Simulation summary

At the rVV10 level, Cu2SiO3 in Cmc21 (+0.8% biaxial strain in the (100) plane) shows a volume of 13.4 Å³/atom. At the GGA-PBEsol level, In3Al2N5 in #119 shows a volume of 13.3 Å³/atom. At the r²SCAN level, Na6OTe2 in #225 shows a volume of 24.8 Å³/atom. According to r2SCAN+SOC, CdAlGaSe3Te in #1 (ε_biax = +1.5% in the (100) plane) has a volume of 28.4 Å³/atom. At the MS1 level, In4PAsSb2 in #25 (external pressure of 3 GPa) shows a volume of 29.4 Å³/atom. At the DFT-LDA level, InGaTlSb3 in #9 shows a volume of 32.3 Å³/atom. According to GGA-PBEsol, NaAg2ScCl6 in #148 (-2% axial strain in the [1-100] direction) has a volume of 23.1 Å³/atom. Measurements on InSb (F-43m) find a volume of 33.85 Å³/atom (diffraction). At the WC level, indium(III) antimonide-I shows a volume of 34.3 Å³/atom. According to DFT-LDA, InAl4PSb4 in #160 has a volume of 27.6 Å³/atom. At the vdW-DF level, Sc2In2AlN5 in R3m (at 2 GPa) shows a volume of 11.9 Å³/atom. According to rigid-ion Morse (force field), SrCaSc4O8 in F-43m (+2.25% biaxial strain in the (110) plane) has a volume of 14.3 Å³/atom. At the r²SCAN level, ScNbMoGa in #35 shows a volume of 17.6 Å³/atom. As measured, unstrained WN2 (R-3m) has a volume of 13.18 Å³/atom (diffraction). At the DFT-LDA level, tungsten dinitride in #227 (ε_biax = +1.2% in the (001) plane) shows a volume of 25.0 Å³/atom. Experimentally, unstrained PbO (Pbcm) has a volume of 19.22 Å³/atom (diffraction). At the rVV10 level, beta-PbO in Pbcm (+0.5% biaxial strain in the (100) plane) shows a volume of 20.1 Å³/atom. When Na3Sb (P63/mmc) is measured, the volume is 29.48 Å³/atom (diffraction). According to WC, Na3As-type trisodium antimonide has a volume of 29.2 Å³/atom. At the HSE level, Mg3Mn2HgSe6 in P3m1 (remark: not the ground state) shows a volume of 26.9 Å³/atom.